Calculated properties

DFT (LDA) run on PdWP2 (P63/mmc) finished: E_form = -0.5 eV/atom
hybrid DFT (HSE06) run on Mn2OsSn (F-43m), same cell size and shape as Mn2FeSn finished: DOS near EF (about ±0.2 eV) = 0.271 states/eV per atom, spin polarisation near the Fermi level = 45.11 %, maximum site-projected spin moment = 4.333 Bohr magnetons
MVS run on MgAg2SiS4 (P-42m) finished: average electron effective mass = 0.38 mₑ
DFT (LDA) run on ZrMo2SiC4 (P3m1), +0.5% equibiaxial strain in (10-10) finished: calculated electronic band gap = 0.0 eV
vdW-DF-cx run on Pb3ZnSeTe3 (Cm) finished: calculated Eg (direct) = 0.497 eV
optB86b-vdW run on CaMoO4 (P4/nbm) finished: average volume per atom = 13 Å^3/atom [experiment: CaMoO4 (I41/a): volume = 12.98 Å³/atom (diffraction)]
CAM-B3LYP run on Pb4CdSTe4 (R-3m), pressurized to 4 GPa finished: average volume per atom = 30 Å^3/atom
DFT (LDA) run on SrPt2As2 (I4/mmm) finished: DOS near EF (about ±0.2 eV) = 0.431 states/eV per atom
DFT (PBEsol) run on MnIrTe (F-43m) (remark: without LO-TO splitting) finished: highest-frequency Γ mode without LO–TO splitting = 186 cm^-1
hybrid DFT (HSE06) run on W3VCN (Imm2), -3% biaxial strain in the (010) plane finished: calculated electronic band gap = 0.0 eV
hybrid DFT (HSE06) run on Mn2InC2 (Cmmm) (remark: not the ground state) finished: net magnetization = 1.6 Bohr magnetons per atom
MS-PBEl run on Heusler FeCo2Ge, -1.2% [110] uniaxial strain finished: average volume per atom = 12 Å^3/atom